compound & symmetry & system & functional & volume [Å³ per atom] & experimental value \\
\hline
MgB₂GeO₆ & No. 148 & - & r²SCAN+rVV10 & 9 & - \\
zircon-type lutetium phosphate & - & - & DFT (PBEsol) & 11 & volume = 11.40 Å³/atom (diffraction) \\
KSnFI₂ & No. 11 & (001) in-plane biaxial strain of +1.5% & HSE06+D3(BJ) & 31 & - \\
hexagonal boron nitride & - & - & rVV10 & 9 & volume = 9.04 Å³/atom (diffraction) \\
InAgZn & No. 187 & - & AM05 & 19 & - \\
MgZn4Te5 & I-4m2 & - & DFT (PBEsol) & 29 & - \\
CsRbHgTe & No. 216 & - & SevenNet-0+D3(BJ) (machine-learned potential) & 40 & - \\
Cd₃Zn₂Se₃STe & No. 8 & -1% axial strain in the [010] direction & HSE06 hybrid DFT & 27 & - \\
InAlPSb & No. 25 & - & B3LYP & 28 & - \\
HgAl2Se4 & P-42m & - & mBEEF & 26 & HgAl2Se4 (I-4): volume = 24.99 Å³/atom (diffraction) \\
CSi₃Ge₄ & No. 156 & - & PET-OMat-S (machine-learned potential) & 19 & - \\
VRhSb & No. 216 & at a pressure of 2.5 GPa & DFT-LDA & 17 & - \\
Mg₂Zn₂SSe₃ & No. 156 & - & DFT (PBEsol) & 23 & - \\
Ta₈AlGaGe₂ & No. 89 & (001) in-plane biaxial strain of -1.2% & PET-OMAD-S (machine-learned potential) & 16 & - \\
KLi₂As & No. 160 & - & BLYP & 27 & - \\
MnFeAl₂ & No. 225 & - & PET-OMat-S (machine-learned potential) & 12 & - \\